Computed values

Rb₂InLaI₆ [R3], at 1 GPa by HSE -> theoretical band gap 3.18 eV
Zn3SSe2 [Imm2] by r2SCANh -> theoretical band gap 2.70 eV
CdSbBr [P2₁/m], on the lattice of CdSbI by SCAN+rVV10 -> theoretical band gap 0.21 eV
Ag2MgGeSe2Te2 [C2], on the lattice of Ag2CdGeSe2Te2 by HISS -> theoretical band gap 1.41 eV
LaCo₅Al₂ [I4/mmm] by PBEsol+DMFT -> theoretical band gap 0.00 eV
BeZn3SeS3 [Pmm2] by r2SCAN+D3(BJ) -> theoretical band gap 3.04 eV
Cu by HSE12 -> theoretical band gap 0.00 eV [measured: band gap 0 eV (a metal, no gap)]
HfNi₅ [Cmmm], +3% biaxial strain in the (100) plane, other dimensions held by TASK -> theoretical band gap 0.00 eV
MgGa₂Se₃Te [P1], +1.5% uniaxial strain along [010], other dimensions held by HSE -> theoretical band gap 2.53 eV
Sn₄Se₅ [I4/m] by HSE -> theoretical band gap 0.00 eV
MgLu2SnO6 [R-3] by r²SCAN -> theoretical band gap 4.43 eV
NiAuIn [Imma], +3% uniaxial strain along [010] by HISS+SOC -> theoretical band gap 0.00 eV
Ge₂SiN₄ [Imma], -2.25% biaxial strain in the (001) plane by optB88-vdW -> theoretical band gap 2.39 eV
ordered ScSe₀.₅S₀.₅ [R3m] by WC -> theoretical band gap 0.00 eV
Ga4As3Bi [P-43m] by r2SCAN0 -> theoretical band gap 1.18 eV
Pb₅SnTe₆ [C2/m], +2.25% biaxial strain in the (100) plane by DFT-LDA -> theoretical band gap 0.31 eV